Simulation summary

| crystal | symmetry | case | method | remark | result | experiment |
|---|---|---|---|---|---|---|
| MnPt<sub>2</sub>Ga | No. 225 | - | PBEsol | - | ΔE<sub>f</sub> -0.44 eV per atom | - |
| CaZrPb<sub>2</sub>O<sub>6</sub> | No. 216 | - | r2SCAN | - | median optical transition energy 6.604 eV | - |
| Hf2InN | P63/mmc | - | HSE12 | - | computed E<sub>g</sub> 0.00 eV | - |
| stannite Cu₂ZnGeS₄ | No. 121 | +3% uniaxial strain along [001], other dimensions held | r2SCAN | - | median optical transition energy 4.871 eV; energy difference ΔE with respect to the unstrained lattice 5.233 meV/atom; applied uniaxial stress (σ > 0 for tension) 3.237 GPa | - |
| HfFeIr<sub>2</sub> | No. 123 | - | MACE-MPA-0 (machine-learned potential) | - | mean atomic volume 15.2 Å³/atom | - |
| RbCl<sub>3</sub> | No. 166 | - | PBEsol+D3(BJ) | - | computed direct band gap 2.913 eV | - |
| Ba2TiSnO6 | Fm-3m | - | MACE-MPA-0 (machine-learned potential) | - | ΔE<sub>f</sub> -2.78 eV per atom | - |
| Ag3SbO4 | C2/c | - | PBEsol | doubtful: two programs disagree under PBEsol | ΔE<sub>f</sub> -0.57 eV per atom | - |
| Ag<sub>2</sub>SiS<sub>3</sub> | No. 14 | - | MS1 | - | computed direct band gap 1.985 eV | - |
| AgAuSrO<sub>2</sub> | No. 15 | - | PBEsol | - | frequency of the lowest Γ-point optical mode (negative values denote imaginary frequencies) 43.57 cm⁻¹; one-third of the trace of the high-frequency dielectric tensor 6.591; mean long-wavelength refractive index 2.567 | - |
| B2 CdO | - | - | PBEsol | - | mean atomic volume 12.1 Å³/atom | CdO (Fm-3m): volume = 12.94 Å³/atom (diffraction) |
| AgCu2PTe4 | Ama2 | - | PET-OMat-S (machine-learned potential) | - | aggregate shear-wave velocity V<sub>S</sub> 1.370 km/s; Debye temperature from elastic constants 152.4 K | - |
| ordered Sr<sub>0.25</sub>Ca<sub>0.75</sub>Ag | No. 156 | - | PBEsol | - | bulk modulus B 22 GPa | - |
| RuAgP | No. 216 | - | LDA | - | ΔE<sub>f</sub> 0.04 eV per atom | - |
| Mn<sub>5</sub>Co<sub>6</sub>Cd | No. 65 | - | PBEsol | doubtful | density of electronic states g(E) within roughly 0.4 eV on either side of the Fermi level 0.887 states/eV per atom | - |
| CdFe2O4 | Imma | - | r2SCAN | - | magnetic moment 0.00 μB/atom | - |